Calculated properties

BaSrCo4C4 (I422) / PBEsol / cell volume per atom 16.3 Å³ per atom
TaMnCo2 (P4/mmm, #123), ferromagnetic alignment / BLYP / total magnetic moment per atom 0.48 Bohr magnetons per atom
Li2HgSiS3Se (Cm, #8) / PBEsol / Debye temperature ΘD from the average sound velocity 247.0 K
Ag2VCl5Br (I4mm, #107) / PET-OMat-S (machine-learned potential) / min. optical phonon freq. at Γ (imag. as negative) -84.17 cm-1
Ag2InBiI6 (R3, #146) / PBEsol / min. optical phonon freq. at Γ (imag. as negative) 21.60 cm-1
Mo3Al4 (I4/mmm) / PBEsol / bulk modulus B0 162 GPa
Ni4CoSn (C2/m, #12) / v2-sregTM / total magnetic moment per atom 0.45 Bohr magnetons per atom
C10H14O4Pt (P-1, #2), (001) plane strained biaxially by -1% / r²SCAN+rVV10 / distance from Pt to its farthest first-shell neighbor 1.985 Å / perpendicular strain ε⊥ along the (001) normal 0.632 %
Ge2ZrF8 (C2/m, #12), -0.5% uniaxial strain parallel to [010] / r²SCAN+rVV10 / calculated E_gap 4.57 eV
Zn2Pb3S3Se2 (Imm2) / HSE06 / calculated E_gap 0.60 eV
PuF3 (P63/mmc), +1.6% uniaxial strain along [11-20] / PET-OMat-S (machine-learned potential) / cell volume per atom 13.6 Å³ per atom
Zr3TaCr8 (R3m, #160) / HSE06 / cell volume per atom 14.4 Å³ per atom
Pt4Co4Si3Ge (Pm, #6) / PET-OMat-S (machine-learned potential) / bulk modulus B0 193 GPa
NaAuC2 (P4/mmm), -1% biaxial strain in the (001) plane / PET-MAD-S 1.6 (machine-learned potential) / cell volume per atom 17.6 Å³ per atom
NiPd5Si3 (I-4m2), -1.5% uniaxial strain along [100] / r²SCAN-L / average DOS within approximately ±0.2 eV of the Fermi level 0.529 states/eV per atom
HfOSe (P4/nmm, #129), (110) plane strained biaxially by -0.75% / HSE06 / calculated E_gap 1.57 eV
CaYPd4Si2P2 (P4mm, #99), +1% uniaxial strain parallel to [110] / SG4 / average DOS within approximately ±0.2 eV of the Fermi level 0.400 states/eV per atom / strain energy Es 0.500 meV atom⁻¹ / uniaxial stress σ (positive in tension) 1.005 GPa
RbMgAs (P4/nmm, #129) / PET-OMAD-S (machine-learned potential) / Voigt–Reuss–Hill shear modulus 16.68 GPa / VRH Young's modulus 40.95 GPa / elastic stiffness c11 59.20 GPa / elastic stiffness c12 9.80 GPa / elastic stiffness c13 14.48 GPa / elastic stiffness c33 34.46 GPa
Mo2SSe2Te (P3m1, #156), under biaxial strain of +3% in the (0001) plane, other dimensions fixed / HLE16 (remark: doubtful: the gap is so narrow that the bands may be crossed or inverted) / calculated Eg^dir 0.086 eV
MnCr2O8 (P-3, #147), ferromagnetic alignment / r²SCAN+rVV10 / total magnetic moment per atom 0.27 Bohr magnetons per atom
CuS2C2O6F6 (P-1, #2), -1.5% uniaxial strain parallel to [010] / r²SCAN+D3(BJ) / cell volume per atom 12.1 Å³ per atom; vs lab value: unstrained CuS2C2O6F6 (P-1): volume 13.02 Å³/atom (diffraction)
MgLi2SiS2Se2 (C2, #5) / PBEsol / cell volume per atom 21.3 Å³ per atom
Ti2Co4GaAl (P4/mmm), P4/mmm order with 33% unlike pairs / r2SCAN / lattice parameter a 4.170 Å / c 5.582 Å / crystal density 7.324 g/cm³ / mean distance to the closest neighbouring atom 2.509 Å
Sr2Ti2Bi2OF2 (I4/mmm, #139) / r²SCAN+rVV10 / average DOS within approximately ±0.2 eV of the Fermi level 0.393 states/eV per atom
UBi2O6 (P-3m1, #164) / PBEsol / static dielectric constant ε0 41.5
Ag3CuAl4 (Pmmm, #47) / PBEsol / R at 589 nm 79.51 % / RI at 589 nm 1.343 / extinction coefficient k at 589 nm 4.554 / extinction coefficient k at 193 nm 1.772
TlTaF6 (R-3m, #166) / r2SCAN / formation energy from the elements -3.15 eV atom⁻¹
Ti5TaSb2 (P-4m2) / LDA (remark: doubtful: it includes the strain energy of another functional's geometry) / formation energy from the elements -0.38 eV atom⁻¹
ZnAg2Mn2O6 (R-3, #148) / PBEsol / orientationally averaged effective hole mass (harmonic average) 1.685 m_0 / maximum spin magnetic moment on a single atom 2.762 μ_B
FePd2Au (R-3m, #166) / PET-OMat-S (machine-learned potential) / bulk modulus B0 149 GPa
V3Fe (Pm-3n, #223) / AM05 / cell volume per atom 12.1 Å³ per atom
RhSb3Se3S5 (Cm, #8) / LDA / average DOS within approximately ±0.4 eV of the Fermi level 0.404 states/eV per atom